DFT (PBEsol) run on Cs2PtI6 [Fm-3m], +0.8% biaxial strain in the (111) plane finished: V/N = 40.4 A^3/atom; vs experiment: unstrained Cs2PtI6 (Fm-3m): volume 40.73 Å³/atom (diffraction)
DFT (PBEsol) run on Hf3CN2 [P2/m, No. 10] finished: electronic density of states near the Fermi level (within about 0.4 eV) = 0.249 states/eV per atom
DFT (PBEsol) run on LaPtAl3 [I4mm, No. 107] finished: enthalpy of formation = -0.82 eV/atom
HSE06@PBE run on Ga2InB3N6 [P3m1] finished: theoretical energy gap = 1.48 eV